[r²SCAN] hexagonal Pd6Al2Ge (space group P-62m): average volume per atom = 15 Å3/atom
[r²SCAN] monoclinic Co2AsO6 (space group C2/m): average volume per atom = 11 Å3/atom
[r²SCAN+rVV10] rhombohedral EuCO3 (space group R3m): average volume per atom = 12 Å3/atom
[r²SCAN] CaPa2As4 (space group Cc), no spin: average volume per atom = 23 Å3/atom
[GGA-PBE] Na2Te (space group Fm-3m): average volume per atom = 33 Å3/atom; vs experimental value: volume 32.42 Å³/atom (diffraction)
[r²SCAN] tetragonal Fe2RhAl2 (space group I4/mmm): average volume per atom = 13 Å3/atom
[GGA-PBE] CaNiGeH (space group P4/nmm): average volume per atom = 15 Å3/atom; vs experimental value: volume 15.56 Å³/atom (diffraction)
[r²SCAN] tetragonal CaPdSi3 (space group I4mm): average volume per atom = 18 Å3/atom